Calculated properties

Compound & Symmetry & System & Functional & Remark & Result & observed \\
\hline
cubic MoNb3 & Fm-3m & - & r²SCAN & - & bulk modulus K 198 GPa & Nb0.75Mo0.25 (alloy, Im-3m): bulk modulus = 188.8 GPa (298 K, ultrasonic pulse superposition) \\
tetragonal BeHg4Se5 & I-4 & (210) slab & r2SCAN+D3 & - & depth of the valence band maximum below the vacuum level in semilocal DFT 5.60 eV; electron affinity (semilocal DFT) 5.44 eV & - \\
Heusler GaVRu2 & - & - & GGA-PBEsol & - & volume per atom 13.2 Å³/atom & - \\
quaternary Heusler MnCoNiSn & F-43m & - & r²SCAN & - & bulk modulus K 154 GPa & - \\
TaBeGa & C2/m & (001) surface & r²SCAN & - & work function 4.77 eV & - \\
tetragonal Sn15Be16TcAs32 & P-4 & (111) slab & r²SCAN & may be polar & surface energy σ 0.82 J m⁻² & - \\
orthorhombic CuNb2 & Fmmm & - & GGA-PBEsol & - & modulus of rigidity 58 GPa; E 157 GPa & - \\
hexagonal GaTa2N & P63/mmc & - & r²SCAN & - & crystal density 13.60 g cm⁻³; decomposition energy ΔEd (compound minus competing phases) 131 meV/atom; cohesion energy 6.56 eV per atom; DOS at the Fermi level 0.29 per eV per atom & - \\